Simulation summary

rhombohedral BiOF in R-3m, rhombohedral (shear strain of +3% between the [1-100] and [0001] directions) was studied in rVV10, where its calculated bandgap equals 2.69 eV. Experiment gives unstrained BiOF (P4/nmm) a band gap of 3.64 eV.

cubic SiC2N4 in Pn-3m, cubic was studied in mBJ, where its electron effective mass equals 1.41 mₑ.

Within GGA-PBEsol, orthorhombic Ni3S2 in Cmcm, orthorhombic is found to have a cell volume per atom of 11.7 A^3/atom. Experiment gives Ni3S2 (R32) a volume of 13.50 Å³/atom (diffraction).

rhombohedral Cu3SrBa2As3 in R32, rhombohedral (R32-type order, 42% pairs of dissimilar atoms) was studied in PET-OMat-S (machine-learned potential), where its cell volume per atom equals 24.8 A^3/atom.

triclinic C28H24N2O4S4 in P-1, triclinic (at a pressure of 3 GPa) was studied in r2SCAN+rVV10, where its electron effective mass equals 1.52 mₑ.

Within r²SCAN, tetragonal Y2AsBi in P4/mmm, tetragonal is found to have a density of states within about 0.2 eV of the Fermi energy of 0.081 states/eV per atom, a shear modulus (VRH average) of 44.88 GPa, a Young's modulus (Voigt–Reuss–Hill average) of 110.4 GPa, a C11 of 125.0 GPa, a C12 of 57.17 GPa and a C13 of 22.15 GPa.

Within HSE06, tetragonal Ag4Mg2Ba in I4/mmm, tetragonal (remark: doubtful: it includes the strain energy of another functional's geometry) is found to have a formation energy per atom of -0.21 eV per atom.

monoclinic Rb2TeBr2Cl2I2 in C2/m, monoclinic was studied in GW (G0W0@PBEsol), where its calculated bandgap equals 3.35 eV.